Calculated properties

- GaAl$_5$Sb$_6$ (P3m1): PET-OMAD-S (machine-learned potential) volume 29.0 Å³ per atom
- AgAuSe (Cmcm): SevenNet-0 (machine-learned potential) volume 23.7 Å³ per atom
- Cs2PtCl3F3 (Fmm2): optB88-vdW volume 25.0 Å³ per atom
- Ge$_2$Si$_2$C (R3m): MACE-MPA-0 (machine-learned potential) volume 17.3 Å³ per atom
- PbZrN$_2$ (P3m1): LDA volume 19.2 Å³ per atom
- Ca2TiSnO6 (I4/m): rigid-ion Morse (force field) volume 11.9 Å³ per atom
- hcp Ta (P63/mmc): PBE volume 18.7 Å³ per atom; vs experiment: Ta (P-421m): volume 18.44 Å³/atom (295 K, diffraction)
- Zn$_6$S$_3$SeTe$_2$ (Pmm2): MACE-MPA-0 (machine-learned potential) volume 23.8 Å³ per atom
- CuSe (Cmcm), +1.6% biaxial strain in the (001) plane: PBEsol volume 19.4 Å³ per atom; vs experiment: unstrained CuSe (P63/mmc): volume 19.31 Å³/atom (diffraction)
- wurtzite GaP (P6$_3$mc): WC volume 20.5 Å³ per atom; vs experiment: GaP (F-43m): volume 20.24 Å³/atom (diffraction)
- Ga$_3$PAs$_2$ (P3m1): PET-OMAD-S (machine-learned potential) volume 21.8 Å³ per atom
- ZnSe (P6$_4$22): PBE volume 21.3 Å³ per atom; vs experiment: ZnSe (F-43m): volume 22.55 Å³/atom (diffraction)
- W$_3$MoSe$_2$Te$_6$ (Pm), biaxially strained by +0.5% in the (001) plane: PBE+D3(BJ) volume 23.6 Å³ per atom
- tetragonal BaTiO$_3$ (P4mm), biaxially strained by +2% in the (001) plane: PBEsol volume 13.0 Å³ per atom; vs experiment: unstrained BaTiO3 (P4mm): volume 12.85 Å³/atom (diffraction)
- NbMoGe$_2$Si$_2$ (Pm): r2SCAN volume 15.5 Å³ per atom
- GeGa2Te4 (R-3m): rev-vdW-DF2 volume 27.0 Å³ per atom
- WGeSi (Cmcm), -1.6% uniaxial strain along [100]: SCAN volume 13.9 Å³ per atom
- rock-salt AlN, biaxially strained by -4.5% in the (110) plane: r2SCAN volume 7.7 Å³ per atom; vs experiment: unstrained AlN (P63mc): volume 10.43 Å³/atom (diffraction)
- Nb$_2$Se$_5$ (I4/mmm), under 7.5 GPa: PBEsol volume 24.1 Å³ per atom
- InAlN$_2$ (P3m1): r2SCAN volume 12.9 Å³ per atom
- K2MoCl6 (Fm-3m): WC volume 26.0 Å³ per atom; vs experiment: volume 26.55 Å³/atom (diffraction)
- AlIn5N6 (P-6m2): PBE+D3(BJ) volume 18.9 Å³ per atom
- TaMoS$_3$Se (P3m1): PBE+D3(BJ) volume 18.7 Å³ per atom
- Ti$_2$CdPb (Pmmm), biaxially strained by -0.75% in the (001) plane: PBE volume 19.7 Å³ per atom